{"compound": "GaIn₃As₄(112̄0) slab", "space_group": "No. 156", "system": "film thickness 10.5 Å", "experiment": "bulk In0.75Ga0.25As (alloy, F-43m): band gap 0.57 eV (12 K, band-to-band photoluminescence peak)", "method": "HISS+SOC", "calculated band-gap energy [eV]": 1.7}
{"compound": "VCsCl₆", "space_group": "No. 12", "method": "PET-OMAD-S (machine-learned potential)", "remark": "without LO-TO splitting", "maximum zone-center phonon frequency (no LO-TO splitting) [1/cm]": 343}
{"compound": "YIr2P2", "space_group": "P4/nmm", "system": "(100) surface, 4.1 Å film", "method": "HSE", "density of electronic states g(E) within roughly 0.2 eV on either side of the Fermi level [states/eV per atom]": 0.502}
{"compound": "Ag₂AsSe₃(100) slab", "space_group": "No. 44", "system": "film thickness 9.1 Å", "method": "GGA-PBEsol", "electron affinity (EA) [eV]": 4.8}
{"compound": "NbRhAu", "space_group": "I4mm", "system": "(110) surface, 4.7 Å film", "method": "HSE", "calculated band-gap energy [eV]": 0.0}
{"compound": "InYS₂", "space_group": "No. 160", "method": "GGA-PBEsol", "modulus of rigidity (Hill average) [GPa]": 22.30, "Hill-averaged Young's modulus [GPa]": 57.55, "stiffness matrix element C11 [GPa]": 77.45, "stiffness matrix element C12 [GPa]": 26.53, "stiffness matrix element C13 [GPa]": 28.69, "stiffness matrix element C33 [GPa]": 90.74}
{"compound": "Sn₂Pd₄Mg", "space_group": "No. 166", "system": "copper incorporated on the palladium sublattice (5-fold site), 1-in-16 replacement", "method": "GGA-PBEsol", "density of electronic states g(E) within roughly 0.4 eV on either side of the Fermi level [states/eV per atom]": 0.445}
{"compound": "Sn₃SiGe₄", "space_group": "No. 38", "system": "neutral tin vacancy defect (next to 2 Ge, 1 Si and 1 Sn), 32-site supercell, all Δμ = 0 relative to the elemental phases", "method": "HSE", "remark": "doubtful: it includes the strain energy of another functional's geometry", "formation enthalpy [eV]": 2.3}
{"compound": "TaSn3S6Se2", "space_group": "Pm", "system": "sheet, 2 layers", "method": "r2SCAN-L", "density of electronic states g(E) within roughly 0.2 eV on either side of the Fermi level [states/eV per atom]": 0.152}
{"compound": "Pd₂Co₄Fe₂Mn", "space_group": "No. 156", "method": "HSE", "density of electronic states g(E) within roughly 0.4 eV on either side of the Fermi level [states/eV per atom]": 0.407, "degree of spin polarisation around EF [%]": -47.95, "maximum local spin moment [μ_B]": 3.633}
{"compound": "RhLa₄O₇", "space_group": "No. 12", "method": "HISS", "density of electronic states g(E) within roughly 0.4 eV on either side of the Fermi level [states/eV per atom]": 0.062}
{"compound": "GaV₂C", "space_group": "No. 194", "system": "antimony incorporated on the gallium sublattice, 1-in-8 replacement", "method": "r2SCAN+rVV10", "density of electronic states g(E) within roughly 0.4 eV on either side of the Fermi level [states/eV per atom]": 0.585}
{"compound": "NiIn2GeO6", "space_group": "R3", "system": "neutral Ni-on-Ge antisite, 40-atom cell", "method": "EV93", "net magnetic moment of the simulation cell (spin only) [μ_B]": 7.996, "maximum local spin moment [μ_B]": 1.612}
{"compound": "Cd₂SSe", "space_group": "No. 115", "system": "neutral sulfur vacancy defect, 32-atom supercell", "method": "BEEF-vdW", "calculated widest band gap in the vicinity of the Fermi level [eV]": 1.226, "calculated energy separation between the highest filled and lowest empty states [eV]": 1.226}
{"compound": "Zr2Rh2In", "space_group": "P4/mbm", "system": "(100) surface, 7.5 Å film", "method": "r2SCAN+D3(BJ)-ATM+SOC", "WF [eV]": 3.6}
{"compound": "Ga₆Au₃Sr₂(101̄0) slab", "space_group": "No. 189", "system": "film thickness 6.8 Å", "method": "r²SCAN", "density of electronic states g(E) within roughly 0.2 eV on either side of the Fermi level [states/eV per atom]": 0.384}
{"compound": "Cr₄InCuSe₈", "space_group": "No. 119", "method": "HSE", "maximum local spin moment [μ_B]": 3.093}
{"compound": "Ga₄Co₅Cr(101) slab", "space_group": "No. 123", "system": "film thickness 8.3 Å", "method": "optPBE-vdW", "remark": "doubtful: it includes the strain energy of another functional's geometry", "specific surface energy [J m-2]": 2.3}
{"compound": "In2Sn", "space_group": "C2/m", "system": "(110) surface, 8.4 Å film", "method": "DFT-LDA", "remark": "doubtful: it includes the strain energy of another functional's geometry", "specific surface energy [J m-2]": 0.5}
{"compound": "Zn₄Mg₃S₂Se₅", "space_group": "No. 160", "system": "antimony incorporated on the sulfur sublattice (next to 4 Zn), 1-in-6 replacement", "method": "GGA-PBEsol", "net magnetic moment of the simulation cell (spin only) [μ_B]": 1, "maximum local spin moment [μ_B]": 0.224}
{"compound": "Pt2NiSi4", "space_group": "R-3m", "method": "r2SCAN+rVV10", "E_form [eV/atom]": -0.5}
{"compound": "GeO₂(100) slab", "space_group": "No. 62", "system": "film thickness 7.2 Å", "experiment": "bulk GeO2 (rutile, P42/mnm): band gap 4.68 eV", "method": "HSE", "calculated band-gap energy [eV]": 4.1}
{"compound": "Mg₅CaP₄", "space_group": "No. 164", "system": "neutral magnesium vacancy defect (site 1 of 3), 40-site supercell, all Δμ = 0 relative to the elemental phases", "method": "DFT-LDA", "formation enthalpy [eV]": 3.5}
{"compound": "Ag₂Pd₉Mn", "space_group": "No. 123", "method": "r²SCAN", "lattice constant a [angstrom]": 3.928, "length of lattice vector c [angstrom]": 11.85}
{"compound": "RbKN6", "space_group": "I422", "method": "v2-sregTM", "average electron effective mass [m_e]": 1.13}
{"compound": "IrBaP", "space_group": "No. 198", "method": "DFT-LDA", "density of electronic states g(E) within roughly 0.4 eV on either side of the Fermi level [states/eV per atom]": 0.313}
{"compound": "Al₅ZnS₈", "space_group": "No. 119", "method": "BEEF-vdW", "density of electronic states g(E) within roughly 0.4 eV on either side of the Fermi level [states/eV per atom]": 0.174}
{"compound": "Ti₂Se₃(010) slab", "space_group": "No. 11", "system": "film thickness 3.5 Å", "method": "r²SCAN", "WF [eV]": 4.9}
{"compound": "PtTaSi", "space_group": "No. 62", "experiment": "a = 6.406, b = 3.805, c = 7.38 Å (powder XRD, on the paper's own axes)", "method": "r²SCAN", "density [g/cm3]": 14.80, "average nearest-neighbor distance [angstrom]": 2.472, "lattice constant a [angstrom]": 6.442, "b-axis lattice constant [angstrom]": 3.805, "length of lattice vector c [angstrom]": 7.400, "average distance d_avg from Ta to the 13 nearest atoms [angstrom]": 2.895}
{"compound": "Pd₄Zr₃", "space_group": "No. 148", "method": "HSE", "density of electronic states g(E) within roughly 0.4 eV on either side of the Fermi level [states/eV per atom]": 0.512}
{"compound": "HgIn₆Te₄", "space_group": "No. 2", "method": "MACE-MPA-0 (machine-learned potential)", "remark": "without LO-TO splitting", "maximum zone-center phonon frequency (no LO-TO splitting) [1/cm]": 112}
{"compound": "SnTl₂HgI₄", "space_group": "No. 12", "system": "magnesium incorporated on the thallium sublattice, with 16.7% magnesium", "method": "HSE", "calculated widest band gap in the vicinity of the Fermi level [eV]": 2.056, "calculated energy separation between the highest filled and lowest empty states [eV]": 0.000}